DFT results

RbSbF$_6$ (R$\bar{3}$), +2.4% biaxial strain in (10$\bar{1}$0), no Poisson relaxation
functional: AM05
calculated smallest direct gap: 4.410 eV

YSc4InN6 (Cm)
functional: HSE06 hybrid DFT
calculated smallest direct gap: 1.635 eV

InVC$_2$ (P6$_3$mc)
functional: HSE06 hybrid DFT
calculated smallest direct gap: 1.970 eV

InGa3Se2S2 (P3m1), at 3 GPa
functional: HSE06@PBE
calculated smallest direct gap: 1.839 eV

beta-SnSe (Cmcm), +2% biaxial strain in the (010) plane, other dimensions held
functional: DFT-LDA
calculated smallest direct gap: 0.250 eV
experiment: unstrained SnSe (orthorhombic (GeS-type, Pnma)): smallest direct gap 1.07 eV (single crystal, 20 K, photoreflectance)

HfZrSe4, sheet, on the lattice of HfZrS4
functional: GGA-PBEsol
remark: doubtful: the gap is so narrow that the bands may be crossed or inverted
calculated smallest direct gap: 0.126 eV

PBr3 (P63)
functional: PBE0
calculated smallest direct gap: 4.764 eV

InGaN$_2$ (P$\bar{4}$m2)
functional: GGA-PBEsol
remark: doubtful: the gap is so narrow that the bands may be crossed or inverted
calculated smallest direct gap: 0.131 eV
experiment: In0.5Ga0.5N (alloy, wurtzite, P63mc): band gap 1.75 eV (film, 295 K, optical absorption)

SnGe$_7$Se$_8$ (Cm)
functional: DFT-LDA
calculated smallest direct gap: 0.758 eV

Y3GaO6 (Cmc21), +0.5% uniaxial strain along [001]
functional: GGA-PBEsol
calculated smallest direct gap: 3.885 eV
experiment: unstrained Y3GaO6 (Cmc21): band gap 5.49 eV (powder, UV-visible absorption)

In2PAs (P-4m2)
functional: revTPSS
calculated smallest direct gap: 0.267 eV

ScInN$_2$ (R$\bar{3}$m), +2% biaxial strain in (0001), no Poisson relaxation
functional: DFT-LDA
calculated smallest direct gap: 2.158 eV

K$_3$NbO$_8$ (I$\bar{4}$2m)
functional: r2SCAN meta-GGA
calculated smallest direct gap: 3.350 eV

Bi$_2$InGaO$_6$ (P$\bar{6}$m2)
functional: GGA-PBEsol
calculated smallest direct gap: 1.900 eV

Al2H3P3O9 (P63/m)
functional: GGA-PBE
calculated smallest direct gap: 6.328 eV

HInO$_2$ (Pmn2$_1$)
functional: GW (G₀W₀@PBEsol)
calculated smallest direct gap: 3.393 eV
experiment: optical gap 3.7 eV (at an unstated temperature, by diffuse reflectance, on a powder)

WMoS$_3$Se (P3m1)
functional: GW (G₀W₀@PBEsol)
calculated smallest direct gap: 2.116 eV

WS$_2$ (P6$_3$/mmc), under an applied pressure of 1 GPa
functional: GFN1-xTB (tight binding)
calculated smallest direct gap: 2.193 eV
experiment: WS2 (P63/mmc) at ambient pressure: smallest direct gap 1.97 eV (spectroscopic ellipsometry)

InAlN$_2$ (P3m1), +1.5% equibiaxial strain in (0001)
functional: HSE06@PBE
calculated smallest direct gap: 1.764 eV
experiment: Al0.5In0.5N (alloy, wurtzite, P63mc): optical gap 2.56 eV (film, sputtered on sapphire, degenerate n-type 10^20-10^21 cm-3, Burstein-Moss shifted)

W$_2$SeTe$_3$ (P3m1)
functional: HSE06@PBE
calculated smallest direct gap: 1.339 eV

corundum-type Mg$_4$Ta$_2$O$_9$, +1.2% equibiaxial strain in (11$\bar{2}$0)
functional: r2SCAN+rVV10
calculated smallest direct gap: 4.775 eV

Ga3Al5As8 (P3m1), P3m1 order with 38% unlike pairs
functional: GGA-PBE
calculated smallest direct gap: 0.794 eV

GaN, sheet
functional: DFT-LDA
calculated smallest direct gap: 2.735 eV

CaSrHf$_2$O$_6$ (Pmm2)
functional: HSE03
calculated smallest direct gap: 5.463 eV

ScInAlN3 (I4mm), +2% uniaxial strain along [110]
functional: WC
calculated smallest direct gap: 0.935 eV

RbGa$_3$ (I$\bar{4}$m2), +2.4% equibiaxial strain in (100)
functional: HSE06@PBE
remark: doubtful: the k-points may have missed a band edge, or a crossing of bands
calculated smallest direct gap: 0.574 eV

MgZnGa$_4$O$_8$ (F$\bar{4}$3m), fixed MgZnAl$_4$O$_8$ cell
functional: GGA-PBEsol
calculated smallest direct gap: 3.637 eV
experiment: unstrained Zn0.5Mg0.5Ga2O4 (alloy, spinel, Fd-3m): band gap 4.75 eV (single crystal)

RbAu$_3$Se$_2$ (P$\bar{3}$m1), uniaxial strain ε = -0.75% along [0001]
functional: HSE06@PBE
calculated smallest direct gap: 2.674 eV

Ga$_2$BAl$_3$N$_6$ (P31m), -1% equibiaxial strain in (0001)
functional: SCAN
calculated smallest direct gap: 3.951 eV

Pb2P2S7 (C2), -1% uniaxial strain along [001]
functional: HSE06@PBE
calculated smallest direct gap: 2.745 eV

PbSi2C3 (Imm2), +1.6% uniaxial strain along [010]
functional: mBJ
calculated smallest direct gap: 1.112 eV

Cd2V2O7 (C2/m)
functional: GW (G₀W₀@PBE)
calculated smallest direct gap: 4.538 eV